BN [P-6m2, No. 187]
functional: LDA
volume: 8.6 Å³ per atom
experimental value: BN (F-43m): volume = 5.91 Å³/atom (diffraction)

Ti₄N₄Cl₃Br [Fmm2, No. 42], 2D sheet, 1L nanosheet
functional: PET-OMat-S+D3(BJ) (machine-learned potential)
energy of formation: -1.64 eV per atom

Ca₃PI₃ [I4₁32, No. 214]
functional: PBEsol
calculated widest gap near the Fermi level: 1.961 eV
calculated gap between filled and empty levels: 1.961 eV

MgScIn₅HfO₁₂ [C2, No. 5]
functional: HSE06
remark: doubtful: it includes the strain energy of another functional's geometry
energy of mixing from MgSc6HfO12 and MgIn6HfO12 in the C2 structure: -6.764 meV/atom